DFT results

With r2SCAN+rVV10, we obtain for an atomically thin sheet of HfTiS₂Se₂ in Cm, #8 (layer count 2) an E_vac − E_CBM of 5.53 eV.

Experimentally, SnO2 (P42/mnm) has an electron affinity of 4.9 eV. With PBE+D3(BJ), we obtain for an atomically thin sheet of SnO₂ in P3̄m1, #164 (layer count 2) an E_vac − E_CBM of 6.04 eV.

Calculations on CdZn₂S₂Se (112̄0) in P3m1, #156 (thickness t = 3.9 Å) with HSE06@PBE yield an E_vac − E_CBM of 3.30 eV.

Calculations on the (010) surface of GeSiO4 in Cmmm (6.1 Å film) with PBE yield an E_vac − E_CBM of 5.81 eV.

Calculations on the (100) surface of Mg3Zn2HgO6 in C2 (9.8 Å film) with PBE+U+D3(BJ) yield an E_vac − E_CBM of 4.57 eV.

Measurements on InSe (layered, R3m) find an electron affinity of 4.45 eV (few layers). With PBE+D3(BJ), we obtain for an atomically thin sheet of 3R-InSe (layer count 2) an E_vac − E_CBM of 4.60 eV.

Calculations on InGaPAs (112̄0) in R3m, #160 (thickness t = 4.1 Å) with HSE06@PBE yield an E_vac − E_CBM of 3.34 eV.

With PBE, we obtain for the (11-20) surface of Al2GaP2As in P3m1 (5.9 Å film) an E_vac − E_CBM of 4.99 eV.